First-principles data

HSEsol gives orthorhombic KAuTe₂ (space group Pmmm) an enthalpy of formation of -0.5 eV atom⁻¹.
r²SCAN gives tetragonal CaLaF₅ (space group I4̄m2) a magnetic moment per atom of 0.0 μB per atom.
Measurements on SrCr2O4 (Pmmn) find a volume of 12.51 Å³/atom (diffraction). r²SCAN predicts that cubic SrCr₂O₄ (space group Fd3̄m) has an atomic volume of 12 Å^3/atom.
r²SCAN gives orthorhombic Li₂MnO₂ (space group I2₁2₁2₁) a maximum altermagnetic spin splitting of 0.32 eV, a mean altermagnetic spin-splitting energy ⟨ΔE⟩ of 0.089 eV and a stabilization energy of the best altermagnetic state over the best non-altermagnetic state of 23.2 meV per magnetic atom.
r²SCAN predicts that Pd12Te5 (space group I4/m) has an enthalpy of formation of -0.3 eV atom⁻¹.
r²SCAN predicts that tetragonal CaMg₂Ir₄Ge₂ (space group I4/mmm) has a mass density of 11.08 g/cm^3, a cohesive energy per atom of 5.17 eV atom⁻¹ and a density of states at the Fermi energy of 0.41 per eV per atom.
r²SCAN predicts that willemite-II Si₃N₄ (space group I4̄3d) has a magnetic moment per atom of 0.0 μB per atom.
r²SCAN+rVV10 predicts that orthorhombic TiVSe₂I₂ (space group Imm2) has a largest site-resolved magnetic moment of 2.00 Bohr magnetons, a magnetization of 0.22 T and a min(E_non-FM) − EFM of 4 meV per magnetic atom.
r²SCAN+rVV10 fit to orders, Monte Carlo predicts that Cs2NiI4 (space group Cmcm) has a T_N (fit to magnetic configurations) of 31 K.
r²SCAN+rVV10 gives tetragonal AlRuO₄ (space group I4₁md) a mass density of 5.47 g/cm^3, an energy relative to the most stable decomposition products of -11 meV/atom and a cohesive energy per atom of 5.68 eV atom⁻¹.
r²SCAN gives tetragonal EuLuSb (space group I4/mmm) an atomic volume of 30 Å^3/atom.
r²SCAN+rVV10 predicts that monoclinic NH₄WCl₄ (space group C2) has a mass density of 3.67 g/cm^3, an energy relative to the most stable decomposition products of 20 meV/atom and a cohesive energy per atom of 3.60 eV atom⁻¹.
GGA-PBEsol predicts that KTlAg2Se2 (space group P21/m) has an enthalpy of formation of -0.4 eV atom⁻¹.
r²SCAN gives Eu5Nb4VO20 (space group I41/a) an enthalpy of formation of -3.1 eV atom⁻¹.
G0W0 from r²SCAN gives Ba2SiO3(CO3) (space group P21) (start: r²SCAN) a lowest direct Eg^QP (G0W0 from r2SCAN) of 7.91 eV and a difference between the direct and fundamental band gaps (G0W0 from r2SCAN) of 0.07 eV.
As measured, CoF3 (R-3c) has an ordered moment of 4.4 μB (rhombohedral VF3 type, for Co, neutron diffraction). r²SCAN+rVV10 predicts that CoF3 (space group R-3c) has a largest site-resolved magnetic moment of 3.01 Bohr magnetons and a magnetization of 0.00 T.
r²SCAN+D4 predicts that rhombohedral (H₃O)Cl₃ (space group R3m) has a magnetic moment per atom of 0.0 μB per atom.
GGA-PBE gives monoclinic Cs₂MnCl₄ (space group P2₁/m) a mass density of 2.87 g/cm^3, an energy relative to the most stable decomposition products of -5 meV/atom and a cohesive energy per atom of 3.27 eV atom⁻¹.
r²SCAN gives monoclinic Li₆MoAs₃ (space group C2/m) an enthalpy of formation of -0.6 eV atom⁻¹.
GW (G0W0 from r²SCAN) gives K3P (space group P63/mmc) (start: r²SCAN) a computed electronic band gap of 1.1 eV.
HSE gives rhombohedral RbBiF₆ (space group R3̄) a computed minimum direct band gap of 5.41 eV.
r²SCAN+U gives monoclinic Ca₂CrVO₆ (space group P2₁) an atomic volume of 11 Å^3/atom.
r²SCAN gives Li2SiAs2 (space group P-4m2) a magnetic moment per atom of 0.0 μB per atom.
r²SCAN predicts that orthorhombic EuIrZn₂ (space group Cmcm) has an atomic volume of 20 Å^3/atom.